Simulation summary

* ScZrTiNbC4 (space group Imma): PBEsol cell volume per atom 11.4 Å^3/atom
* Ta4Mo3 (space group R-3m): PBEsol cell volume per atom 16.5 Å^3/atom
* monoclinic LiScZrCoCu2Al3 (space group Pm): HSE06 cell volume per atom 15.8 Å^3/atom
* monoclinic BaCaCu8P4 (space group C2/m): r²SCAN cell volume per atom 16.4 Å^3/atom
* NbMoGe4 (space group C2/m): PBEsol cell volume per atom 15.4 Å^3/atom
* AgCu2 (space group I4/mmm): EAM (force field) cell volume per atom 13.7 Å^3/atom
* orthorhombic NbCu2 (space group Immm): BEEF-vdW cell volume per atom 14.3 Å^3/atom
* trigonal Na3Bi (trisodium bismuthide) (space group P-3c1): PET-OMat-S (machine-learned potential) cell volume per atom 31.9 Å^3/atom
* tetragonal BaAl2Te4 (space group P4/nbm): r²SCAN cell volume per atom 36.0 Å^3/atom [measured: volume = 34.77 Å³/atom (diffraction)]
* Co3PtAl4 (space group Im-3m): PET-OMat-S (machine-learned potential) cell volume per atom 12.5 Å^3/atom
* Pb2SeTe (space group C2/m): LDA cell volume per atom 29.5 Å^3/atom
* monoclinic WV3Se8 (space group Cm): rev-vdW-DF2 cell volume per atom 19.9 Å^3/atom
* Zr2N2O (space group I4/mmm): r²SCAN cell volume per atom 17.8 Å^3/atom
* vacancy-ordered double perovskite rubidium hexachlorozirconate: LDA cell volume per atom 25.7 Å^3/atom [measured: volume = 29.29 Å³/atom (diffraction)]
* tetragonal Pd2CoCuIn8 (space group I4/mmm): HSE12s cell volume per atom 21.0 Å^3/atom
* triclinic Ag4In4Se3S5 (space group P1): MACE-MPA-0 (machine-learned potential) cell volume per atom 26.8 Å^3/atom
* tetragonal Pd3Cu2 (space group I4/mmm): vdW-DF3-opt2 cell volume per atom 13.6 Å^3/atom
* Ti2BN (space group Cmcm): r²SCAN cell volume per atom 10.1 Å^3/atom
* rhombohedral CoNiCu6 (space group R3m): EAM (force field) cell volume per atom 11.6 Å^3/atom
* tetragonal ordered FeS0.5Te0.5 (space group P4mm): r2SCAN+D3(BJ) cell volume per atom 18.6 Å^3/atom
* tetragonal RaSr2F6 (space group I4/mmm): r2SCAN+rVV10 cell volume per atom 17.7 Å^3/atom
* orthorhombic ordered AgCl0.5Br0.5 (space group Fmm2): PBEsol cell volume per atom 29.9 Å^3/atom
* SrAgZn2In (space group Imm2): PBEsol cell volume per atom 22.0 Å^3/atom
* monoclinic HfAu4Hg (space group C2/m): HISS cell volume per atom 18.7 Å^3/atom